Computed values

When Rb$_{3}$Nb(O$_{2}$)$_{4}$ in I$\bar{4}$2m is calculated with r2SCANh, the calculated band gap is 4.3 eV.

When Ca2Ni3O8 in C2/m is calculated with DD-r2SCANH, the calculated band gap is 2.4 eV.

When Dy$_{6}$Ni$_{2}$Si in Immm is calculated with r2SCAN meta-GGA (remark: 4f levels left out), the calculated band gap is 0.0 eV.

When Bi$_{4}$MgS$_{7}$ in Cm is calculated with HSE06 hybrid DFT, the calculated band gap is 1.8 eV.

We ran r2SCAN+rVV10 on Rb3ErO3 in C2/m (remark: 4f levels left out) and found that its calculated band gap is 2.5 eV.

When Mg4Nb2O9 in P-3c1 is calculated with HSE06 hybrid DFT, the calculated band gap is 5.4 eV.

We ran HSE06+D3 on AgPtPS$_{2}$ in P2$_{1}$/c and found that its calculated band gap is 1.9 eV.

When In$_{5}$Se$_{5}$Cl in P2$_{1}$/m is calculated with G0W0 with spin-orbit coupling, the calculated band gap is 1.6 eV.

When Cu2BeSnSe4 in I-4 is calculated with r2SCAN+rVV10, the calculated band gap is 0.5 eV.

When Mg$_{2}$CdZnSe$_{4}$ in I$\bar{4}$2m is calculated with r2SCAN+rVV10, the calculated band gap is 2.2 eV.

When TiSi$_{2}$O$_{6}$ in C2/c is calculated with HSE06 hybrid DFT, the calculated band gap is 5.3 eV.

Experimentally, Bi4Si3O12 (I-43d) has an optical gap of 4.35 eV (single crystal, transmission cut-off wavelength). When eulytite (Bi$_{4}$Si$_{3}$O$_{12}$) is calculated with HSE06 hybrid DFT, the calculated band gap is 5.3 eV.

When GdS2 in P21/c is calculated with HSE06 hybrid DFT, the calculated band gap is 1.1 eV.

We ran r2SCAN meta-GGA on Hf2GaSi in Amm2 and found that its calculated band gap is 0.0 eV.

When Bi$_{2}$WO$_{6}$ in Aea2 is calculated with HSEsol, the calculated band gap is 3.2 eV.

When In$_{3}$AlO$_{6}$ in Ia$\bar{3}$ is calculated with DD-r2SCANH with spin-orbit coupling, the calculated band gap is 4.1 eV.

When HfNF in P2$_{1}$/c is calculated with DD-r2SCANH with spin-orbit coupling, the calculated band gap is 4.3 eV.

When Cd3Hf2O7 in Cmc21 is calculated with an optimally tuned hybrid with spin-orbit coupling, the calculated band gap is 4.0 eV.

We ran HSE06 hybrid DFT on Cs$_{2}$SnSe$_{3}$ in C2/m and found that its calculated band gap is 2.8 eV.

We ran HSE06+D3 on Ho$_{2}$CF$_{2}$ in P$\bar{3}$m1 (remark: 4f levels left out) and found that its calculated band gap is 1.9 eV.

When Cd$_{5}$Se$_{4}$S in R3m is calculated with r2SCAN+rVV10, the calculated band gap is 1.0 eV.

Experimentally, MgSiAs2 (I-42d) has an optical gap of 1.83 eV (at an unstated temperature). We ran r2SCANh on chalcopyrite MgSiAs$_{2}$ in I$\bar{4}$2d and found that its calculated band gap is 1.9 eV.

When In$_{2}$V$_{2}$O$_{7}$ in Fd$\bar{3}$m is calculated with HSE06 hybrid DFT, the calculated band gap is 1.9 eV.

We ran DD-r2SCANH on KMgBO$_{3}$ in P2$_{1}$3 and found that its calculated band gap is 8.8 eV.

When KNdCdTe$_{3}$ in Cmcm is calculated with HSE06 hybrid DFT (remark: 4f levels left out), the calculated band gap is 2.1 eV.

We ran HSE06 hybrid DFT on Li$_{6}$TeO$_{6}$ in R$\bar{3}$ and found that its calculated band gap is 5.0 eV.

We ran DD-r2SCANH with spin-orbit coupling on BiScSe3 in P21/m and found that its calculated band gap is 1.0 eV.

Measurements on Ag2GeO3 (phase not stated) find a band gap of 1.8 eV. When Ag$_{2}$GeO$_{3}$ in P2$_{1}$2$_{1}$2$_{1}$ is calculated with DD-r2SCANH with spin-orbit coupling, the calculated band gap is 1.7 eV.

As measured, Cd0.25Zn0.75S (alloy, P63mc) has a band gap of 3.2 eV (film, optical absorption). When CdZn$_{3}$S$_{4}$ in I$\bar{4}$2m is calculated with r2SCAN meta-GGA, the calculated band gap is 2.3 eV.

When ZrOTe in P4/nmm is calculated with DD-RSH-CAM with spin-orbit coupling, the calculated band gap is 1.1 eV.

When C$_{2}$N$_{2}$ in Pbca is calculated with HSE06 hybrid DFT, the calculated band gap is 5.9 eV.

We ran HSE06 hybrid DFT on CaMg$_{2}$Al$_{2}$N$_{4}$ in Cm and found that its calculated band gap is 3.4 eV.